Calculated properties

PW91 gives hexagonal Li3Sb(0001) in #194 (4.2 Å slab) (remark: doubtful: it includes the strain energy of another functional's geometry) a surface energy of 0.38 J m-2.
PBE gives Al4 Cu1 Ru1(100) in #97 (12.0 Å slab) a DOS near EF (about ±0.2 eV) of 0.515 states/eV per atom.
PBEsol predicts that Al substituting for Mg in CuMg in Pm-3m (1 in 16) has a DOS near EF (about ±0.4 eV) of 0.293 states/eV per atom.
HSEsol gives low cristobalite (SiO2) a calculated Eg^dir of 7.565 eV. When SiO2 (P42/mnm) is measured, the optical gap is 8.75 eV (single crystal, 290 K, optical absorption threshold).